According to PBEsol, SrCaY4O8 [Amm2, No. 38] (+1.2% biaxial strain parallel to (001)) has a cell volume per atom of 14.4 Å³/atom.
According to rigid-ion Morse (force field), Mg2GeO4 [I-42d] (-1.5% biaxial strain in the (001) plane) has a cell volume per atom of 12.2 Å³/atom. In the lab, unstrained Mg2GeO4 (Fd-3m) shows a volume of 10.01 Å³/atom (diffraction).
At the r2SCAN+rVV10 level, GeSiC [P-3m1, No. 164] (-1.2% biaxial strain parallel to (0001)) shows a cell volume per atom of 14.4 Å³/atom.
At the SevenNet-l3i5 (machine-learned potential) level, Al2CoSn [P6_3/mmc, No. 194] shows a cell volume per atom of 16.3 Å³/atom.
According to optB88-vdW, MnGa2 [P4/mmm] has a cell volume per atom of 16.3 Å³/atom.
At the PBEsol level, ZnGa3 [P4/mmm] (+1.5% uniaxial strain along [110]) shows a cell volume per atom of 16.8 Å³/atom.
At the EAM (force field) level, AuAg [I4_1/amd, No. 141] (initialized in the I41/amd phase) shows a cell volume per atom of 16.7 Å³/atom.
At the MACE-MPA-0+D3(BJ) (machine-learned potential) level, n = 2 Ruddlesden–Popper Sr3Ti2O7 shows a cell volume per atom of 13.0 Å³/atom. In the lab, it shows a volume of 12.92 Å³/atom (diffraction).
According to PBEsol, NbWCo4 [F-43m] has a cell volume per atom of 11.9 Å³/atom.
According to r2SCAN, K6H2ClF3 [Cm] has a cell volume per atom of 21.9 Å³/atom.
At the MACE-MPA-0 (machine-learned potential) level, CaEu2Al6Ge6 [P-31m, No. 162] (-1.5% biaxial strain parallel to (0001)) shows a cell volume per atom of 22.0 Å³/atom.
At the MACE-MPA-0 (machine-learned potential) level, LaTeO [Cmce] shows a cell volume per atom of 23.3 Å³/atom.
At the SevenNet-0 (machine-learned potential) level, WRu2Ni3Al4 [P4mm, No. 99] shows a cell volume per atom of 13.0 Å³/atom.
According to r2SCAN, Sc4InY2N7 [R-3m] (at 4.5 GPa) has a cell volume per atom of 12.3 Å³/atom.
At the PBEsol level, Ag3Sn [P6_3/mmc, No. 194] (+0.8% biaxial strain parallel to (10-10)) shows a cell volume per atom of 18.3 Å³/atom. When unstrained Ag3Sn (Pmmn) is measured, the volume is 18.49 Å³/atom (diffraction).
At the HSE06 level, ordered Zn0.75Cd0.25Se [Cm, No. 8] shows a cell volume per atom of 24.6 Å³/atom.